First-principles data

In the lab, Ir (Fm-3m) shows a volume of 14.15 Å³/atom (diffraction). PW91 gives fcc Ir (space group Fm-3m) an atomic volume of 15 A^3/atom.
PET-OMat-S (machine-learned potential) gives Zr<sub>4</sub>Sc<sub>2</sub>GaTe<sub>2</sub> (space group Amm2) an atomic volume of 22 A^3/atom.
PET-OMat-S (machine-learned potential) gives CdSnMoO6 (space group P312) an atomic volume of 13 A^3/atom.
In the lab, NbN (P-6m2) shows a volume of 10.44 Å³/atom (diffraction). DFT-PBE predicts that WC-type NbN has an atomic volume of 11 A^3/atom.
DFT-PBE predicts that Sr2SnBiP2 (space group P4mm) has an atomic volume of 30 A^3/atom.
MACE-MPA-0 (machine-learned potential) gives Cd<sub>3</sub>GeS<sub>4</sub> (space group R3m) an atomic volume of 21 A^3/atom.
PBE+D3(BJ) predicts that BiSb<sub>3</sub>Se<sub>4</sub>Te<sub>2</sub> (space group Pm) has an atomic volume of 28 A^3/atom.
As measured, YAlO3 (P63/mmc) has a volume of 12.34 Å³/atom (diffraction). MACE-MPA-0 (machine-learned potential) predicts that YAlO3 (space group R-3c) has an atomic volume of 10 A^3/atom.
Experimentally, ZrGeO4 (I41/a) has a volume of 10.41 Å³/atom (diffraction). DFT-r2SCAN predicts that scheelite-type ZrGeO<sub>4</sub> has an atomic volume of 11 A^3/atom.
DFT-r2SCAN predicts that wurtzite SiGe has an atomic volume of 21 A^3/atom.
PET-MAD-S 1.6 (machine-learned potential) predicts that Rb<sub>2</sub>CdCl<sub>4</sub> (space group I4/mmm) has an atomic volume of 32 A^3/atom.
DFT-PBE gives Ag<sub>4</sub>GeCS<sub>6</sub> (space group Cm) an atomic volume of 24 A^3/atom.